DFT results

tetragonal Au₅Ag₂Cu (No. 139) | r²SCAN | volume: 16.7 Å³ per atom
trigonal Pd₂Ga₂Al (No. 164), (0001) surface, 10.3 Å film | GGA-PBEsol | surface energy: 1.31 J/m²
tetragonal Ti₂Co₂Ni₂GaAl (No. 115), neutral V_{Al}, 32-atom cell | r²SCAN | mean outward shift of the defect site's first shell of neighbours: -0.014 Å | largest shift of a host atom: 0.037 Å
monoclinic InGa₂AlS₆ (No. 15), neutral Inᵢ, 40-atom cell | r²SCAN | largest shift of a host atom: 2.217 Å
tetragonal Ga₂Sn₂Bi (No. 139), neutral V_{Ga}, 25-atom cell | r²SCAN | mean outward shift of the defect site's first shell of neighbours: -0.266 Å | largest shift of a host atom: 0.924 Å
triclinic Sn₃Se₂S₄ (No. 2), freestanding sheet, 2 layers | SCAN | theoretical smallest direct gap: 1.593 eV
Ca₂MnI₆, S_{I} in a sheet, 1 in 24 | HSEsol | theoretical widest gap near the Fermi level: 2.714 eV | theoretical gap between filled and empty levels: 1.335 eV | net spin moment of the cell: 19 μB | largest spin moment on one atom: 4.554 μB
tetragonal YTi₂Al₄ (No. 139) | HSE | density of states within about 0.4 eV of the Fermi level: 0.653 states/eV per atom
tetragonal MgCd₂ZnSe₄ (No. 111), neutral V_{Zn}, 32-atom cell, from the pure elements | LDA (remark: doubtful: it includes the strain energy of another functional's geometry) | formation energy: 3.79 eV
rocksalt PuBi, (110) surface, 8.9 Å film | PBEsol+SOC (remark: not the ground state) | work function: 3.74 eV
WRuCu2Al6 (Amm2), (010) surface, 4.3 Å film | HISS+SOC | work function: 4.24 eV
2H-NbS₂ | SCAN+rVV10 | density of states within about 0.4 eV of the Fermi level: 0.690 states/eV per atom
orthorhombic Ni₅Ge (No. 67), (110) surface, 6.0 Å film | BEEF-vdW | work function: 5.14 eV
orthorhombic Pt₅Cu₆Zn (No. 71), (001) surface, 17.1 Å film | vdW-DF3-opt2 (remark: doubtful: it includes the strain energy of another functional's geometry) | surface energy: 2.04 J/m²
monoclinic W₂Mo₂Co (No. 8), (010) surface, 6.3 Å film | GGA-PBEsol | density of states within about 0.2 eV of the Fermi level: 0.970 states/eV per atom | spin polarisation near the Fermi level: -12.72 % | largest spin moment on one atom: 1.145 μB
orthorhombic SrMg₂Pd (No. 63), Ca_{Sr}, 1 in 8 | r2SCAN+SOC (remark: doubtful: it includes the strain energy of another functional's geometry) | substitution energy: -0.03 eV
Sc3RhGaAl2Sn2 (Amm2) | PET-OMat-S (machine-learned potential) | volume: 19.9 Å³ per atom
trigonal BaLaZn₂Si₂ (No. 164) | GGA-PBEsol | bulk modulus: 64 GPa
triclinic La₆Ge₂Te₃S (No. 2), neutral Laᵢ, 36-atom cell, from the pure elements | SevenNet-l3i5 (machine-learned potential) | formation energy: 2.84 eV
monoclinic K₂HOBr (No. 11), (100) surface, 19.0 Å film | PBE0@PBE | theoretical smallest direct gap: 5.705 eV
cubic Ti₃Sn (No. 221), Ga_{Sn}, 1 in 8 | HSE | substitution energy: 0.06 eV
trigonal Ga₂B₄As₃Sb₃ (No. 156), neutral V_{As} (next to 1 B), 36-atom cell | r2SCANh | largest spin moment on one atom: 0.318 μB
triclinic Si₄As₃NO₂ (No. 1) | HSE06+BSE | median energy of the optical transitions: 4.929 eV
tetragonal CaLa₂ThN₄ (No. 139) | GGA-PBEsol | bulk modulus: 133 GPa
tetragonal Ti₂RuNi₂Al₅ (No. 123), (101) surface, 8.6 Å film | HSE | density of states within about 0.2 eV of the Fermi level: 0.487 states/eV per atom
orthorhombic ZrNb₂Co₄Ge₄ (No. 71) | GGA-PBEsol | density of states within about 0.4 eV of the Fermi level: 0.705 states/eV per atom | shear modulus (Hill average): 94.92 GPa | Young's modulus (Hill average): 246.2 GPa | highest zone-centre vibration of the computed cell: 320.1 cm⁻¹ | energy of mixing from Nb3Co4Ge4 and Zr3Co4Ge4 in the Immm structure: -17.30 meV/atom | Poisson's ratio (Hill average): 0.297
cubic TiV₂Mo (No. 216), (110) surface, 8.6 Å film | mBEEF | density of states within about 0.2 eV of the Fermi level: 1.491 states/eV per atom
monoclinic Ta₄MoS₃Se₇ (No. 8), Cl_{S} (site 1 of 3), 1 in 9 | vdW-DF-cx (remark: doubtful: the cells may differ in a second way, such as a distortion that only some of them made, so their differences needn't come from the stated change) | density of states within about 0.4 eV of the Fermi level: 0.524 states/eV per atom
PdCd, (110) film, about 11 Å thick, with Zn for the outermost Cd | TM (remark: doubtful) | density of states within about 0.2 eV of the Fermi level: 0.393 states/eV per atom
ScBiRu2O6 (R3), Mg substituting for Sc, 1 in 4 | GGA-PBEsol | substitution energy: 2.36 eV
3R beta-CuCNS (R3m), Sn substituting for Cu, 1 in 8 | HSE (remark: doubtful: differences from other cells or methods may come from unequal k-meshes, smearings or other settings) | largest spin moment on one atom: 0.325 μB
B2 ScAu | PET-MAD-S 1.6 (machine-learned potential) | volume: 19.5 Å³ per atom; vs experiment: volume 19.14 Å³/atom (diffraction)